tetragonal Ti3Ni2In (space group P4/mmm)
functional: r2SCAN
lattice constant a: 2.947 Å
lattice constant c: 10.53 Å
density: 6.824 g/cm³
mean distance to the nearest neighbour: 2.638 Å
mean distance from In to its 12 nearest neighbours: 2.999 Å

Be4CdSSe4 (space group Imm2)
functional: PBEsol
volume: 18 Å³ per atom

tetragonal Ga2AlBN4 (space group P-42m)
functional: SCAN+rVV10
volume: 10 Å³ per atom

orthorhombic CsLiAuBi (space group Ama2)
functional: GAM
calculated smallest direct gap: 0.412 eV

cubic BeZn3Te4 (space group P-43m), biaxially strained by +3% in the (001) plane
functional: TM
volume: 27 Å³ per atom

Au6In (space group P4/mmm)
functional: LDA (VWN)
density of states within about 0.2 eV of the Fermi level: 0.327 states/eV per atom

infinite-layer SrCuO2, ε = +3.6% along [110], all other strain components zero
functional: HISS
density of states within about 0.2 eV of the Fermi level: 0.140 states/eV per atom

tetragonal MgZn3O4 (space group P-4m2), biaxially strained by +2% in the (001) plane
functional: HSE06
calculated band gap: 2.9 eV
experiment: MgZn3O4 (alloy, P63mc): band gap = 3.83 eV (film, optical absorption)

cubic strontium aluminum niobate (Sr2AlNbO6) (space group Fm-3m), ε_[111] = +3%, uniaxial
functional: HSE06+BSE
binding energy of the lowest direct exciton: 0.707 eV
refractive index at 589 nm with excitons: 2.200

monoclinic BaSrZnTeO6 (space group Cm)
functional: PBEsol
energy of formation: -2.1 eV per atom

FrGaO2 (space group I-42d), -3.6% biaxial strain in the (001) plane
functional: HSE06
calculated band gap: 4.6 eV

monoclinic Li2TlInI4 (space group P2/m)
functional: r2SCAN
volume: 35 Å³ per atom

orthorhombic Mg3La3Cu2AuZn3 (space group Imm2)
functional: PET-OMat-S (machine-learned potential)
energy of formation: -0.3 eV per atom

rhombohedral Pt2Pb3Se2Te3 (space group R3m)
functional: r2SCAN
calculated band gap: 0.0 eV

L12 MnNi3 (space group Pm-3m), +1% uniaxial strain along [001]
functional: PBEsol
net moment: 1.1 μB per atom
experiment: unstrained MnNi3 (Cu3Au type, Pm-3m): saturation moment per atom = 1.1 μB (0 K, ordered state)

hexagonal RhCuAl2 (space group P6_3mc)
functional: LAK
volume: 15 Å³ per atom